| Crystal | Space group | Case | experimental value | Theory | Result |
|---|---|---|---|---|---|
| CN₂Nb₂V | I4/mmm, tetragonal | - | - | DFT (r2SCAN) | cell volume per atom 10.4 Å^3/atom |
| zinc-blende beryllium sulfide | F-43m, cubic | - | density = 2.36 g/cm³ (cubic, 298 K), a = 4.865 Å (sphalerite, 298 K) | DFT (PBEsol) | density 2.411 g/cm^3; average nearest-neighbour interatomic distance 2.094 Å; a-axis lattice constant 4.837 Å; mean S-site bond distance (CN = 4) 2.094 Å |
| potassium | Im-3m, cubic | - | Poisson's ratio = 0.35 (bcc, polycrystal, derived from measured elastic moduli) | DFT (PBEsol) | ν_H 0.344 |
| NiZr₂ | I4/mcm, tetragonal | at 3 GPa | NiZr2 (CuAl2 (C16) type, I4/mcm) at ambient pressure: a = 6.483, c = 5.267 Å (298 K); NiZr2 (I4/mcm) at ambient pressure: density = 7.234 g/cm³ (single crystal, 293 K) | DFT (PBEsol) | a-axis lattice constant 6.382 Å; cell length c 5.097 Å; density 7.716 g/cm^3; average nearest-neighbour interatomic distance 2.655 Å; shortest Ni–neighbor distance in the first coordination shell 2.548 Å; distance from nickel to the furthest atom in its first coordination sphere 2.708 Å |
| wurtzite zinc telluride | - | at 3 GPa | ZnTe (P63mc) at ambient pressure: volume = 27.59 Å³/atom (diffraction) | PET-OMAD-S (machine-learned potential) | cell volume per atom 26.5 Å^3/atom |
| ferroelectric sodium nitrite | - | +0.5% biaxial strain in the (010) plane | unstrained NaNO2 (Imm2): optical gap = 3.14 eV (single crystal, 298 K, approximate, optical absorption edge) | GLLB-SC | calculated energy band gap 4.49 eV |
| PtAg2 | P-3m1 | - | - | DFT (LDA) | mean density of states in a window of roughly ±0.2 eV centred on E_F 0.349 states/eV per atom; average electron speed at the Fermi level 9.015 10⁵ m/s |
| ZrO2 | P42/nmc | +3% uniaxial strain along [110] | - | DFT (PBE) | direction-averaged hole mass m_h (harmonic mean) 1.412 m_0; total energy per atom referenced to zero strain 12.05 meV per atom; uniaxial stress (+ tensile, − compressive) 11.41 GPa |